First-principles data

1. hexagonal SbCu (space group P6₃/mmc): TM atomic volume 18.6 A^3/atom
2. orthorhombic Li₂SOH₂ (space group Pmn2₁): MACE-MPA-0+D3(BJ) (machine-learned potential) atomic volume 11.0 A^3/atom
3. HfNiP (space group P-6m2): DFT-r2SCAN atomic volume 14.3 A^3/atom
4. Ca2LuS3 (space group P-3m1): DFT-r2SCAN atomic volume 21.5 A^3/atom
5. monoclinic La₄N₂Se₃ (space group C2/c): r2SCAN+SOC atomic volume 25.6 A^3/atom
6. AlPS4 (space group I-4), +1% biaxial strain in the (001) plane: OFR2 atomic volume 22.2 A^3/atom [measured: unstrained AlPS4 (P222): volume 23.99 Å³/atom (diffraction)]
7. monoclinic Al₂Cs₂Sb₂S (space group C2/m): DFT-PBEsol atomic volume 33.0 A^3/atom
8. tetragonal Mg₅Se₂Te₃ (space group I-4m2), uniaxially strained by -0.8% along [001]: DFT-r2SCAN atomic volume 30.5 A^3/atom
9. MnPtNi4 (space group Cmmm), -1.5% uniaxial strain along [100]: DFT-HSE06 atomic volume 12.6 A^3/atom
10. tetragonal SnPb₂S₂Se (space group I4/mmm): PET-MAD-S 1.6 (machine-learned potential) atomic volume 26.9 A^3/atom
11. monoclinic NaK₂H₂F (space group Cm), -2.4% (001) biaxial strain: PET-MAD-S 1.6 (machine-learned potential) atomic volume 17.7 A^3/atom
12. In3GaAs4 (space group R3m): DFT-PBEsol atomic volume 26.8 A^3/atom
13. tetragonal Mo₂Ta₃ (space group I4/mmm): DFT-r2SCAN atomic volume 16.9 A^3/atom
14. tetragonal Ag₂Sc₃Mg (space group P4/mmm): DFT (LDA) atomic volume 19.9 A^3/atom
15. Hf3Zn2Ga (space group P4/mmm): DFT-PBEsol atomic volume 17.4 A^3/atom
16. cubic Al₂RuTi (space group F-43m): DFT-r2SCAN atomic volume 14.3 A^3/atom
17. tetragonal Pt₂Si: HSE12 atomic volume 15.3 A^3/atom [measured: volume 15.49 Å³/atom (diffraction)]
18. cubic HfCd₆O₈ (space group Fm-3m): r2SCAN+rVV10 atomic volume 13.6 A^3/atom
19. monoclinic ZrHfS₄ (space group P2/m): r2SCAN+rVV10 atomic volume 22.9 A^3/atom
20. rhombohedral TaV₂WC₄ (space group R3m): HISS atomic volume 9.6 A^3/atom
21. rhombohedral ZrBaP₂ (space group R-3m): DFT-PBEsol atomic volume 23.9 A^3/atom
22. Cd2GeTe4 (space group I-4): HSEsol atomic volume 32.1 A^3/atom
23. monoclinic AgYS₂ (space group P2/m): vdW-DF2 atomic volume 25.8 A^3/atom
24. NbSe2 (space group P63/mmc): SCAN+rVV10 atomic volume 21.9 A^3/atom [measured: NbSe2 (P-6m2): volume 21.56 Å³/atom (diffraction)]
25. monoclinic Ga₂Ag₂S₃Te (space group C2), +3% (001) biaxial strain: DFT-HSE06 atomic volume 24.5 A^3/atom
26. tetragonal WTi₄ (space group I4/m): DFT-PBEsol atomic volume 16.3 A^3/atom
27. trigonal InLiCs₂Cl₆ (space group P-3m1), uniaxially strained by +1.5% along [1-100]: DFT-HSE06 atomic volume 30.4 A^3/atom [measured: unstrained InLiCs2Cl6 (R-3m): volume 28.02 Å³/atom (diffraction)]
28. orthorhombic PbGeSnSSe₂ (space group Amm2): rev-vdW-DF2 atomic volume 25.6 A^3/atom
29. RbAsS2 (space group Cc): DFT (LDA) atomic volume 29.0 A^3/atom
30. trigonal CdKCsS₂ (space group P3m1): PET-MAD-S 1.6 (machine-learned potential) atomic volume 32.6 A^3/atom
31. trigonal YKS₂ (space group P-3m1): TM atomic volume 25.7 A^3/atom [measured: YKS2 (R-3m): volume 25.54 Å³/atom (293 K, diffraction)]
32. Ti3Ir2AuGa2Al (space group Amm2): SOGGA11 atomic volume 15.9 A^3/atom